Computed values

tin monoxide (SnO) [Pca2$_1$, no. 29], under uniaxial strain of +3% in the [100] direction, other dimensions fixed by rev-vdW-DF2 => directionally averaged hole effective mass (harmonic mean) 1.117 m₀, median optical transition energy E$_{med}$ 4.257 eV, elastic strain energy 1.735 meV per atom, tension-positive uniaxial stress 1.193 GPa
CaPb2Br6 [R-3m] by DFT (r2SCAN) (remark: doubtful) => directionally averaged hole effective mass (harmonic mean) 1.216 m₀
Ba$_2$Sr$_4$N$_3$H$_3$ [C2/m, no. 12], (010)-plane biaxial strain: +1% by HSE03 (remark: doubtful) => directionally averaged hole effective mass (harmonic mean) 1.808 m₀
tungsten disulfide (WS$_2$) [P$\bar{6}$m2, no. 187] by GFN1-xTB (tight binding) (remark: doubtful: it relaxed to a cell whose proportions differ from the given one's by over 8%) => directionally averaged hole effective mass (harmonic mean) 0.700 m₀ [measured: WS2 (single-layer 2H, P63/mmc): hole mass 0.45 m_e (monolayer, doped, 85 K, ARPES)]
Pb2ZrSnO6 [Pmm2] by DFT (r2SCAN) (remark: doubtful) => directionally averaged hole effective mass (harmonic mean) 1.044 m₀
Be$_3$Mg$_3$SeTe$_5$ [P3m1, no. 156] by DFT (r2SCAN) => directionally averaged hole effective mass (harmonic mean) 0.549 m₀
C$_4$H$_4$N$_6$O$_5$ [P2$_1$/c, no. 14] by MS-B86bl => directionally averaged hole effective mass (harmonic mean) 4.347 m₀
NaAgMnTe$_2$ [Cm, no. 8] by DFT (PBEsol) (remark: doubtful) => directionally averaged hole effective mass (harmonic mean) 0.304 m₀
B4NP2As [P3m1] by mBEEF => directionally averaged hole effective mass (harmonic mean) 0.336 m₀
C$_3$H$_6$N$_8$ [P$\bar{1}$, no. 2] by r2SCAN+D3(BJ) (remark: doubtful) => directionally averaged hole effective mass (harmonic mean) 2.778 m₀
GeH3BCl5NSi [P21/m] by GLLB-SC => directionally averaged hole effective mass (harmonic mean) 3.278 m₀
orthorhombic Br1 Cl2 Li2 Rb1 [Immm, No. 71] by N12-SX (remark: doubtful) => directionally averaged hole effective mass (harmonic mean) 1.517 m₀
Ge6SnSe8 [R-3], +1.2% shear strain between [1-100] and [0001] by r2SCAN+rVV10 (remark: doubtful) => directionally averaged hole effective mass (harmonic mean) 0.920 m₀
RbIBr [Cm], on the lattice of CsIBr by DFT (PBEsol) (remark: doubtful) => directionally averaged hole effective mass (harmonic mean) 0.357 m₀
C7H9NO2S [P1] by DFT (LDA) (remark: doubtful) => directionally averaged hole effective mass (harmonic mean) 4.142 m₀
Cs$_2$N$_3$Br [P4/mbm, no. 127] by DFT (r2SCAN) (remark: doubtful) => directionally averaged hole effective mass (harmonic mean) 3.307 m₀
scandium dioxide (ScO$_2$) [C2/m, no. 12], (001)-plane biaxial strain: +2.4% by DFT (r2SCAN) => directionally averaged hole effective mass (harmonic mean) 1.629 m₀, average in-plane stress (tensile positive) 6.649 GPa
strontium titanate (SrTiO$_3$) [P4mm, no. 99], in the BaTiO$_3$ lattice by DFT (PBEsol) (remark: doubtful) => directionally averaged hole effective mass (harmonic mean) 1.261 m₀
Cd7MgSeTe7 [R3m] by DFT (PBEsol) => directionally averaged hole effective mass (harmonic mean) 0.181 m₀
InAl$_5$Sb$_6$ [Pm, no. 6], (001)-plane biaxial strain: +1% by DFT (LDA) => directionally averaged hole effective mass (harmonic mean) 0.158 m₀
KSrP [P4/nmm, no. 129] by DFT (PBEsol) => directionally averaged hole effective mass (harmonic mean) 0.874 m₀, elastic stiffness coefficient c$_{11}$ 39.83 GPa, elastic stiffness coefficient c$_{12}$ 2.05 GPa, elastic stiffness coefficient c$_{13}$ 17.07 GPa, elastic stiffness coefficient c$_{33}$ 34.75 GPa
double perovskite tricalcium tungstate by DFT (PBEsol) (remark: doubtful) => directionally averaged hole effective mass (harmonic mean) 3.889 m₀
HfO$_3$ [Cmcm, no. 63], (010)-plane biaxial strain: +1% by optB88-vdW (remark: doubtful) => directionally averaged hole effective mass (harmonic mean) 3.106 m₀
MgLa$_2$SiO$_6$ [R$\bar{3}$, no. 148], (0001)-plane biaxial strain: -2.4% by SCAN => directionally averaged hole effective mass (harmonic mean) 1.753 m₀